Calculated properties

[DFT (LDA)] B₄As₃P [P4̄3m, No. 215]: electron effective mass = 0.31 m0
[DFT (r2SCAN)] KGaTe₂ [I4/mcm, No. 140]: volume = 32.6 Å³/atom
[optPBE-vdW] KVOBr3Cl [P1], -0.75% biaxial strain in the (001) plane: volume = 26.5 Å³/atom
[DFT (r2SCAN)] BaMnGa2Ge [P4/mmm]: minimum optical phonon frequency ω_min at the Γ point (imaginary modes negative) = 102.5 cm-1
[DFT (LDA)] Li₂AlF₅ [P4/mmm, No. 123]: E_form = -3.31 eV per atom
[SCAN+rVV10] Nb₂CrMn [Fm3̄m, No. 225], +1% uniaxial strain along [001]: calculated Eg = 0.00 eV
[r²SCAN+rVV10+SOC] ZrPtS3Te [P3m1], -1% biaxial strain in the (0001) plane: energy relative to the unstrained structure = 2.406 meV per atom, average in-plane stress (σxx + σyy)/2 (tensile > 0) = -1.630 GPa
[r²SCAN+SOC] MgYZnGe₂ [P3m1, No. 156]: volume = 21.5 Å³/atom
[DFT (PBEsol)] AlGaN₂ [R3m, No. 160], -1.6% biaxial strain in the (0001) plane: minimum optical phonon frequency ω_min at the Γ point (imaginary modes negative) = 111.1 cm-1, mean high-frequency relative permittivity = 5.149, directionally averaged long-wavelength refractive index = 2.269, linear birefringence (e-ray index minus o-ray index) = 0.018; vs expt.: Al0.5Ga0.5N (alloy, P63mc): electronic permittivity 4.4 (film, in the basal plane, infrared ellipsometry)
[hybrid DFT (HSE06)] La₂Co₄Sb₃As [Amm2, No. 38] (remark: doubtful: it relaxed to a cell whose proportions differ from the given one's by over 8%): net magnetization = 0.75 μ_B/atom
[DFT (r2SCAN)] In₂Al₂Sb₃As [P4̄m2, No. 115]: E_form = -0.28 eV per atom
[TM] CoNi [R3̄m, No. 166]: volume = 10.5 Å³/atom